{"compound": "BaAu2GaSi", "space_group": "P4/nmm", "system": "(100) face, 4.5 Å thick", "method": "r2SCAN+SOC", "remark": "doubtful", "D(E) averaged from about 0.2 eV below to about 0.2 eV above E_F [states/eV per atom]": 0.400}
{"compound": "ζ-vanadium pentoxide", "system": "neutral interstitial hydrogen atom, 42-atom host supercell", "method": "DFT-HSE06", "remark": "doubtful", "calculated widest band gap in the vicinity of the Fermi level [eV]": 1.577, "measured": "undoped V2O5 (orthorhombic layered (Pmmn)): optical gap 2.38 eV (optical reflectance)"}
{"compound": "Pb2Ti3O8", "space_group": "C2/m", "system": "(110) surface, 5.3 Å film", "method": "GW (G₀W₀@r2SCAN)", "calculated E_g^dir [eV]": 5.522}
{"compound": "Mn5FeCo4", "space_group": "P4/mmm", "method": "PBEsol+DMFT", "maximum dynamically screened moment of a d shell in the paramagnetic state [μB]": 3.237, "largest instantaneous d-shell moment m_inst [μB]": 3.467}
{"compound": "Sr4Ca4Mg3Ag", "space_group": "P1", "method": "DFT-PBEsol", "D(E) averaged from about 0.4 eV below to about 0.4 eV above E_F [states/eV per atom]": 1.077}
{"compound": "Al3B2P4As", "space_group": "Cm", "system": "(010) face, 3.6 Å thick", "method": "DFT-HSE06", "EA [eV]": 3.67}
{"compound": "Sc5ZrIn4", "space_group": "P4/mmm", "system": "(110) face, 9.3 Å thick", "method": "DFT-HSE06", "D(E) averaged from about 0.2 eV below to about 0.2 eV above E_F [states/eV per atom]": 0.521}
{"compound": "Zr3TiMoC5", "space_group": "Cm", "system": "neutral vacancy on the carbon sublattice (site 5 of 5), 30-atom host supercell", "method": "PBEsol+DMFT", "maximum dynamically screened moment of a d shell in the paramagnetic state [μB]": 0.086, "largest instantaneous d-shell moment m_inst [μB]": 1.722}